[GGA-PBEsol] Zn2MgO3 (No. 156), neutral missing O atom (VO) (site 5 of 6), 36-atom cell: calculated largest gap near EF = 1.611 eV, calculated energy of the lowest unoccupied state relative to the highest occupied state = 1.611 eV; vs lab value: Zn2MgO3 (alloy, P63mc): band gap 3.99 eV (film, optical transmission)